{"formula": "TiNb5N3", "sg": "Cm", "xc": "vdW-DF3-opt2", "average volume per atom [Å³ per atom]": 13.2}
{"formula": "Hf2Cr3Mn", "sg": "R-3m", "case": "+1.2% uniaxial strain along [11-20]", "xc": "DFT (PBEsol)", "average volume per atom [Å³ per atom]": 14.2}
{"formula": "CuHg2BSe2S2", "sg": "Pmn21", "xc": "HSE06 hybrid DFT", "average volume per atom [Å³ per atom]": 21.1}
{"formula": "RbAuSeS2", "sg": "C2/c", "xc": "DFT-LDA", "average volume per atom [Å³ per atom]": 24.9}
{"formula": "ordered HgSe0.5Te0.5", "sg": "Pmm2", "xc": "r2SCAN meta-GGA", "average volume per atom [Å³ per atom]": 32.5}
{"formula": "ordered Cd0.75Hg0.25SnS", "sg": "Cm", "case": "+2% uniaxial strain along [001]", "xc": "DFT (PBEsol)", "average volume per atom [Å³ per atom]": 24.3}
{"formula": "Be5Se2Te3", "sg": "I-4m2", "xc": "PET-OMat-S (machine-learned potential)", "average volume per atom [Å³ per atom]": 20.5}
{"formula": "MgInBr2Cl", "sg": "P4/mmm", "case": "+1% uniaxial strain along [110]", "xc": "SevenNet-0 (machine-learned potential)", "average volume per atom [Å³ per atom]": 28.7}
{"formula": "BeCdSeTe", "sg": "Pmm2", "case": "+1% biaxial strain in the (100) plane", "xc": "PET-MAD-S 1.6 (machine-learned potential)", "average volume per atom [Å³ per atom]": 25.7}
{"formula": "ordered HgS0.25Te0.75", "sg": "R3m", "xc": "Stillinger-Weber (force field)", "average volume per atom [Å³ per atom]": 31.3}
{"formula": "ordered In0.25Ga0.75Te0.75S0.25", "sg": "P3m1", "case": "-1% biaxial strain in the (0001) plane", "xc": "SCAN+rVV10", "average volume per atom [Å³ per atom]": 29.0}
{"formula": "zircon-type LuVO4", "sg": "I41/amd", "case": "+2.4% biaxial strain in the (001) plane", "xc": "r2SCAN meta-GGA", "average volume per atom [Å³ per atom]": 13.2, "lab value": "unstrained LuVO4 (I41/amd): volume = 12.80 Å³/atom (298 K, diffraction)"}
{"formula": "TiMoGe", "sg": "P4/nmm", "xc": "PET-OMAD-S (machine-learned potential)", "average volume per atom [Å³ per atom]": 15.1}
{"formula": "Ba2LaTaO6", "sg": "R-3", "xc": "r2SCAN meta-GGA", "average volume per atom [Å³ per atom]": 16.2}
{"formula": "Ti6HfNb2In3", "sg": "Cmmm", "xc": "HSE12+SOC", "average volume per atom [Å³ per atom]": 18.6}
{"formula": "MgZr2Ir3", "sg": "P4/mmm", "xc": "r2SCAN meta-GGA", "average volume per atom [Å³ per atom]": 17.0}
{"formula": "LaLiO2", "sg": "P63/mmc", "xc": "HISS", "average volume per atom [Å³ per atom]": 17.7}
{"formula": "L12 TaRh3", "sg": "Pm-3m", "case": "+1.2% uniaxial strain along [001]", "xc": "r2SCAN+rVV10", "average volume per atom [Å³ per atom]": 14.5, "lab value": "unstrained TaRh3 (Pm-3m): volume = 14.38 Å³/atom (diffraction)"}
{"formula": "SbAsP6", "sg": "R3", "xc": "DFT (PBEsol)", "average volume per atom [Å³ per atom]": 20.6}
{"formula": "CuSe", "sg": "C2/m", "xc": "rVV10", "average volume per atom [Å³ per atom]": 19.2, "lab value": "CuSe (P63/mmc): volume = 19.31 Å³/atom (diffraction)"}
{"formula": "BaS3", "sg": "P-421m", "case": "+1% biaxial strain in the (001) plane", "xc": "DFT-LDA", "average volume per atom [Å³ per atom]": 23.2, "lab value": "unstrained BaS3 (P21212): volume = 24.16 Å³/atom (diffraction)"}
{"formula": "CdTl4P4S", "sg": "R3m", "xc": "DFT-LDA", "average volume per atom [Å³ per atom]": 26.1}
{"formula": "Zn2Ga2O5", "sg": "R3m", "xc": "r2SCAN meta-GGA", "average volume per atom [Å³ per atom]": 10.9}
{"formula": "ordered BaZn2AlSi0.5Ge0.5", "sg": "Amm2", "case": "-2.25% uniaxial strain along [001]", "xc": "r2SCAN meta-GGA", "average volume per atom [Å³ per atom]": 21.6}